Calculated properties

When Hf5ZrN6 (P-3m1) is calculated with PET-OMat-S (machine-learned potential), the mean atomic volume is 11.7 Å³/atom. When TlGaSeTe (Fmmm) (-1.6% uniaxial strain along [100]) is calculated with PET-OMAD-S (machine-learned potential), the total energy per atom referenced to zero strain is 1.373 meV/atom and the applied uniaxial stress (σ > 0 for tension) is -1.028 GPa. When cubic CdCl3Cs is calculated with PW91, the mean atomic volume is 30.1 Å³/atom. As measured, it has a volume of 28.12 Å³/atom (diffraction). We ran DFT (PBE) on ordered Ga0.5Al0.5As (F-43m, no. 216) and found that its mean atomic volume is 23.8 Å³/atom. When FeNi (C2/m, no. 12) (+1.5% (001) biaxial strain) is calculated with DFT (PBEsol), the a-axis lattice constant is 8.321 angstrom, the b-axis length is 2.514 angstrom, the unit cell dimension c is 4.276 angstrom, the D_calc is 8.672 g/cm^3, the average nearest-neighbour interatomic distance is 2.458 angstrom and the shortest center-to-vertex distance in the Fe coordination polyhedron is 2.458 angstrom. Experimentally, unstrained FeNi (tetrataenite, P4/mmm) has a density of 8.275 g/cm³ (calculated from cell). When 2H delafossite AlAuO2 is calculated with DFT (PBEsol), the harmonic average of the effective mass of holes over crystal directions is 1.556 m0. We ran PW91 on AsLi3 (Fm-3m, no. 225) and found that its bulk modulus B0 is 37 GPa. We ran r²SCAN+rVV10 on AsAuMn (P4/nmm, no. 129) (remark: not the ground state; doubtful) and found that its density of states N(E) averaged over approximately EF ± 0.2 eV is 0.338 states/eV per atom. We ran r2SCAN meta-GGA on ordered GaP0.5As0.5 (P-4m2, no. 115) (-0.5% (100) biaxial strain) and found that its mean atomic volume is 21.3 Å³/atom. When gamma-AlTi (-1.2% (100) biaxial strain) is calculated with DFT (PBEsol), the lowest optical phonon frequency at Γ (imaginary shown as negative) is 278.5 cm⁻¹. When CsLiN2Sn (P-4m2, no. 115) (ε_biax = +1% in the (001) plane, all other strains zero) is calculated with PBEsol+D3(BJ), the harmonic average of the effective mass of holes over crystal directions is 1.409 m0, the total energy per atom referenced to zero strain is 1.928 meV/atom and the average in-plane normal stress (+ tensile, − compressive) is 1.581 GPa. We ran DFT (PBEsol) on ScInN2 (R-3m) (+3% uniaxial strain along [0001]) and found that its harmonic average of the effective mass of holes over crystal directions is 0.424 m0, its total energy per atom referenced to zero strain is 10.61 meV/atom and its applied uniaxial stress (σ > 0 for tension) is 9.499 GPa. We ran r²SCANh on BiLi4O12TaV2 (R3, no. 146) (+2.4% (0001) biaxial strain) (remark: doubtful: it includes the strain energy of another functional's geometry) and found that its total energy per atom referenced to zero strain is 9.743 meV/atom. We ran DFT (PBEsol) on HfN6NbZr4 (Cm, no. 8) (ε_biax = +3% in the (001) plane, all other strains zero) and found that its density of states N(E) averaged over approximately EF ± 0.4 eV is 0.372 states/eV per atom, its total energy per atom referenced to zero strain is 40.58 meV/atom and its average in-plane normal stress (+ tensile, − compressive) is 17.64 GPa. We ran rSCAN on Ge2Si2Ta3W (Pm, no. 6) and found that its density of states N(E) averaged over approximately EF ± 0.2 eV is 0.413 states/eV per atom. When cubic perovskite FeLaO3 is calculated with PBE+U, the net spin moment is 1.00 μB per atom. In experiments on FeLaO3 (orthorhombic perovskite, Pnma), the saturation moment per atom is 0.0088 μB (single crystal, in a saturating field, weak ferromagnetic moment of canted antiferromagnet). We ran GW (G₀W₀@PBE) on double perovskite Ba2O6TaY (Fm-3m, no. 225) and found that its calculated direct gap Eg,dir is 4.894 eV. Experimentally, Ba2O6TaY (Fm-3m) has a band gap of 4.6 eV (powder, diffuse reflectance). When C4NbTa2V (Pmm2, no. 25) is calculated with r2SCAN meta-GGA, the formation enthalpy is -0.66 eV atom⁻¹. We ran DFT (PBE) on ordered Sn0.375Ge0.0625Si0.5625 (R3m, no. 160) (under uniaxial strain of -0.5% in the [11-20] direction) and found that its total energy per atom referenced to zero strain is 0.217 meV/atom and its applied uniaxial stress (σ > 0 for tension) is -0.518 GPa. When Mg3Ni4Si3 (Pm, no. 6) is calculated with DFT (PBEsol), the formation enthalpy is -0.43 eV atom⁻¹. When MoSeTe (P-3m1, no. 164) (+3% (0001) biaxial strain) is calculated with DFT-LDA, the mean atomic volume is 22.8 Å³/atom. We ran DFT (PBE) on rock-salt LaAs (Fm-3m) and found that its bulk modulus B0 is 66 GPa. As measured, it has a bulk modulus of 92 GPa. When ordered Sn0.5Si0.5O2 (Imm2, no. 44) is calculated with DFT (PBEsol) (remark: doubtful), the calculated bandgap energy is 2.78 eV. We ran PBE+U on As2Fe2NiO8 (P2_1/c, no. 14) and found that its a-axis lattice constant is 6.166 angstrom, its b-axis length is 4.953 angstrom, its unit cell dimension c is 10.83 angstrom and its angle between the a and c axes of the conventional cell is 91.70 °. We ran HSE06@PBE on BaSrAs4O12 (P2/m) (on the lattice of BaSrSb4O12) and found that its calculated bandgap energy is 2.79 eV. When VMo4Si10 (I4/mmm) (+0.8% uniaxial strain along [001]) is calculated with PET-OMAD-S (machine-learned potential), the mean atomic volume is 13.2 Å³/atom. When VNiSi (F-43m) is calculated with PET-OMat-S (machine-learned potential), the polycrystalline P-wave velocity is 6.748 km/s, the S-wave velocity of the polycrystalline material is 3.600 km/s and the θD from elastic constants is 501.2 K. When Co3Cu3Sn2 (Pmm2, no. 25) (-2.25% strain along [010], no Poisson relaxation) is calculated with DFT (PBEsol), the average nearest-neighbour interatomic distance is 2.535 angstrom, the shortest center-to-vertex distance in the Co coordination polyhedron is 2.510 angstrom and the maximum distance from Co to its first-shell neighbors is 2.771 angstrom. We ran PBE+SOC on an atomically thin sheet of ReSSe (lattice fixed to that of WSSe) and found that its density of states N(E) averaged over approximately EF ± 0.2 eV is 1.044 states/eV per atom. When an atomically thin sheet of S2Zr is calculated with WC, the ionization potential (IP) is 6.31 eV. We ran vdW-DF-cx on zinc-blende HgSe (F-43m) (+4.5% biaxial strain in the (001) plane) (remark: without LO-TO splitting) and found that its highest phonon wavenumber at q = 0 (without LO–TO splitting) is 122 cm⁻¹. In experiments on unstrained HgSe (F-43m), the highest zone-centre phonon is 132 cm⁻¹ (far-infrared reflectivity). When O6SnSr2Zr (I4/m, no. 87) (under uniaxial strain of -0.8% in the [001] direction) is calculated with rigid-ion Morse (force field), the total energy per atom referenced to zero strain is 0.808 meV/atom and the applied uniaxial stress (σ > 0 for tension) is -2.394 GPa.